r²SCAN0 predicts that HgZnSe2 (P3m1) (at 1 GPa) has a calculated energy band gap of 1.2 eV.
r2SCAN meta-GGA gives an atomically thin sheet of SnSSe (remark: doubtful) an IP of 6.3 eV.
SevenNet-0 (machine-learned potential) predicts that W3MoO12 (P4/mmm) (+1% biaxial strain in the (001) plane, other dimensions held) has an energy difference ΔE with respect to the unstrained lattice of 5.239 meV per atom and a ⟨σ_∥⟩ (tension positive) of 5.687 GPa.
r2SCAN meta-GGA gives ordered Hf0.25Ti0.75N (Cmmm) a density of states N(E) averaged over approximately E_F ± 0.2 eV of 0.410 states/eV per atom.
DFT (PBEsol) predicts that MnNi3F8 (P2/m) (-1.6% biaxial strain in the (001) plane) has a largest on-site spin moment of 4.395 Bohr magnetons, an energy difference ΔE with respect to the unstrained lattice of 2.310 meV per atom and a ⟨σ_∥⟩ (tension positive) of -1.744 GPa.
PET-MAD-S 1.6 (machine-learned potential) predicts that GaAlAsSb (R3m) (-2% biaxial strain in the (10-10) plane) has a softest optical mode frequency at q = 0 (negative if unstable) of 55.23 cm⁻¹.
PBEsol+U gives titania (P3221) (-1.6% uniaxial strain along [1-100]) (remark: doubtful) a hole effective mass m_h* harmonically averaged over directions of 1.727 m_e. Experiment gives unstrained TiO2 (anatase, I41/amd) a hole mass of 0.8 m_e.
PBE+D3(BJ) gives W2Mo2Se7Te (P3m1) a bulk elastic modulus of 56 GPa.
PET-OMAD-S (machine-learned potential) gives TeSe (P4/mmm) (-1.5% uniaxial strain along [110]) a volume per atom of 26 Å^3/atom.
EAM (force field) predicts that Ag2CuAl2 (R3m) has a softest optical mode frequency at q = 0 (negative if unstable) of 51.14 cm⁻¹.
DFT (PBEsol) gives YScInN3 (I4mm) (-2% biaxial strain in the (100) plane) (remark: doubtful) an effective mass of electrons of 0.27 m_e.
PET-OMAD-S (machine-learned potential) gives Ga3AlPAs3 (Amm2) a volume per atom of 22 Å^3/atom.
DFT (PBEsol) predicts that L12 PdAu3 (Pm-3m) has a density of states N(E) averaged over approximately E_F ± 0.2 eV of 0.329 states/eV per atom, a Fermi velocity averaged over the Fermi surface of 8.414 10⁵ m/s, a Hill shear modulus of 30.34 GPa, a polycrystalline Young's modulus (Hill) of 86.20 GPa, a C11 of 204.0 GPa and a C12 of 169.4 GPa.
PET-MAD-S 1.6 (machine-learned potential) predicts that rocksalt zirconium monocarbide has a volume per atom of 13 Å^3/atom. In experiments on it, the volume is 12.98 Å³/atom (298 K, diffraction).
DFT-LDA predicts that GeBi4Te7 (P-3m1) has a calculated energy band gap of 0.3 eV. In the lab, it shows a band gap of 0.22 eV (0 K, intrinsic conductivity against temperature).
DFT (PBEsol) gives RhIrO4 (Cmmm) (+0.8% uniaxial strain along [001]) a calculated energy band gap of 0.0 eV.
HSE06@PBE predicts that an atomically thin sheet of gallium(II) telluride has a calculated direct band gap of 2.719 eV.
PET-MAD-S 1.6 (machine-learned potential) predicts that W6AlSiC4 (P-6m2) has a softest optical mode frequency at q = 0 (negative if unstable) of 43.07 cm⁻¹.
DFT-LDA predicts that Al3PAs2 (Imm2) (+2% uniaxial strain along [010]) has a volume per atom of 22 Å^3/atom.
DFT (PBE) gives an atomically thin sheet of BiSbSe3 (-1% biaxial strain in its plane) a calculated direct band gap of 1.109 eV.
SevenNet-l3i5 (machine-learned potential) predicts that Co2Ag2AlBi (P3m1) has a Hill shear modulus of 13.67 GPa, a polycrystalline Young's modulus (Hill) of 38.59 GPa, a C11 of 125.0 GPa, a C12 of 71.52 GPa, a C13 of 53.47 GPa and a C33 of 77.70 GPa.
DFT-LDA gives nitratine (NaNO3) (R-3c) (+1.5% shear strain between [0001] and [11-20]) (remark: doubtful) a hole effective mass m_h* harmonically averaged over directions of 6.548 m_e.
GW (G₀W₀@PBE) predicts that AlB3N4 (Pm) has a calculated energy band gap of 4.1 eV.
MACE-MPA-0 (machine-learned potential) predicts that WSiO4 (Pnna) has a volume per atom of 14 Å^3/atom.